Calculated properties

TaRe (Pm-3m) / r²SCAN / net spin moment 0.00 Bohr magnetons per atom
KGe$_{7}$As$_{8}$P$_{3}$ (Pmc2$_{1}$) / r2SCAN+rVV10 / ρ 3.92 g/cm3 / decomposition energy ΔE$_{d}$ (compound minus competing phases) 32 meV/atom / energy of cohesion 3.49 eV/atom
KBa$_{4}$B$_{3}$N$_{6}$ (Im$\bar{3}$m) / a learned potential, harmonic, on a structure that the potential relaxed and DFT didn't / MLIP-predicted lowest ω$_{opt}$(Γ) (< 0 if imaginary) 40 1/cm / highest zone-centre mode wavenumber from an ML force field neglecting LO/TO splitting 1655 1/cm / lowest phonon frequency at cell-doubling wavevectors from a machine-learning potential (negative if imaginary) -16 1/cm / MLIP minimum phonon frequency ω$_{min}$ (negative if imaginary, otherwise 0) -16 1/cm / maximum phonon frequency (machine-learning potential) 1715 1/cm
MgNiAs (Pnma) / r²SCAN / ρ 5.85 g/cm3 / decomposition energy ΔE$_{d}$ (compound minus competing phases) 27 meV/atom / energy of cohesion 3.58 eV/atom / total density of states (TDOS) at E$_{F}$ 0.46 per eV per atom
Sr$_{3}$SnS$_{4}$ (R3m) / evGW0 / computed bandgap energy 2.09 eV
Na$_{2}$TiO$_{3}$ (C2/m) / HSE06, of the electrons alone, at long wavelengths / refractive index 1.848 / birefringence 0.299
LiSbS2 (I41/amd) / GGA-PBEsol / net spin moment 0.00 Bohr magnetons per atom
Hf$_{3}$Tc$_{3}$BeGe$_{2}$ (P$\bar{6}$2m) / GGA-PBEsol / net spin moment 0.00 Bohr magnetons per atom
TlIBr$_{2}$ (R$\bar{3}$m) / r²SCAN / clamped-ion permittivity ε$_{∞}$ computed with the r2SCAN functional 5.49
KSH (R3m) / r2SCAN+rVV10 / V/N 22.3 Å³/atom
Lu$_{5}$Hg$_{2}$N$_{5}$ (I4/mmm) / r2SCAN+rVV10 / smallest principal plasma frequency ħω_p 0.39 eV / solar absorption efficiency of a flat surface 60 % / plasmonic quality factor −ε$_{1}$/ε$_{2}$ at 633 nm 0.00 / R at 633 nm 34 % / polarised reflectance contrast ΔR at 633 nm 18 points
AgMgF5 (C2/c) / r²SCAN / computed Kane energy parameter of the lowest vertical band-to-band transition 0.04 eV
LaScSi2H2 (Amm2) / r²SCAN / net spin moment 0.00 Bohr magnetons per atom
Sr19V12O49 (P3) / r²SCAN / ρ 3.85 g/cm3 / decomposition energy ΔE$_{d}$ (compound minus competing phases) 38 meV/atom / energy of cohesion 5.95 eV/atom
CuCo$_{2}$S$_{4}$ (Fd$\bar{3}$m) / anisotropic Eliashberg theory in r2SCAN / Tc within anisotropic Migdal-Eliashberg theory at the r2SCAN level 2.1 K [experiment: superconducting temperature = 4.2 K (by resistivity, susceptibility and heat capacity, on a polycrystal)]
HgSi$_{2}$O$_{4}$ (Imma) / GGA-PBE / ρ 4.54 g/cm3 / decomposition energy ΔE$_{d}$ (compound minus competing phases) 50 meV/atom / energy of cohesion 5.45 eV/atom
Lu$_{2}$Ni$_{3}$B$_{6}$ (Cmmm) / r²SCAN (remark: the magnetic order is undecided) / maximum local moment m$_{max}$ 0.23 μB / magnetization 0.05 T / modulus of the electron spin polarization P(E$_{F}$) 10 % / energy gain of the FM state over the most stable alternative spin configuration 1 meV per magnetic atom
Li2PO2N (Cmc21) / HSE / computed E$_{g}$^dir 7.60 eV / ρ 2.64 g/cm3 / decomposition energy ΔE$_{d}$ (compound minus competing phases) -7 meV/atom
Sc$_{2}$Ni$_{4}$PbSn (P4/mmm) / r²SCAN / ρ 8.81 g/cm3 / decomposition energy ΔE$_{d}$ (compound minus competing phases) 42 meV/atom / energy of cohesion 4.51 eV/atom / total density of states (TDOS) at E$_{F}$ 0.56 per eV per atom
PbAs$_{3}$ (R$\bar{3}$m) / PBEsol with the coupling to phonons / electronic heat capacity coefficient γ$_{el}$ 3.42 mJ/(mol K²)
MgRuB$_{4}$ (Cmmm) / r²SCAN / net spin moment 0.00 Bohr magnetons per atom
K$_{2}$PtSe$_{2}$ (Immm) / r2SCAN+rVV10 / static relative permittivity 8.6
LiZrPtTl (F-43m) / r2SCAN, of the electrons alone, at long wavelengths / birefringence 0.000 / refractive index 4.250
perovskite SrMoO$_{3}$ (Pm$\bar{3}$m) / r2SCAN, from the optical spectrum / intraband plasma energy ħω_p 3.35 eV
LiAlSeS (Cc) / HSE / net spin moment 0.00 Bohr magnetons per atom
In$_{3}$AsSe$_{3}$ (P3m1) / a calculation of effective masses (r2SCAN on HSE06+D3's structure, without spin-orbit coupling) / direction-averaged hole mass 1.07 m0 / electron density-of-states effective mass 0.09 m0 / electron effective mass in the lightest direction 0.09 m0 / heaviest principal electron mass 0.10 m0 / energy of the next band above the CBM at the same k-point, relative to the CBM 1.55 eV / hole density-of-states effective mass 2.66 m0
NaCa3SbO6 (C2/c) / r²SCAN / ρ 4.06 g/cm3 / decomposition energy ΔE$_{d}$ (compound minus competing phases) 65 meV/atom / energy of cohesion 4.99 eV/atom
CaMn2As2 (P-3m1) / HSE / computed bandgap energy 0.96 eV
TiOCl2 (Imm2) / r2SCAN, of the electrons alone / birefringence 0.329 / refractive index 2.042
Ba2NI (R-3m) / r2SCAN+rVV10 / V/N 31.3 Å³/atom
Cr$_{3}$BN (Cmcm) / GGA-PBEsol / net spin moment 0.00 Bohr magnetons per atom
Sr$_{3}$Mg$_{3}$CuHg$_{2}$ (P$\bar{6}$2m) / PBEsol, quasi-harmonic to first order / average linear thermal expansion coefficient at 300 K (PBEsol) 22.7 ppm/°C / PBEsol Grüneisen parameter γ at 300 K 1.54 / thermal pressure coefficient αK_T at 300 K (PBEsol) 2.32 MPa/K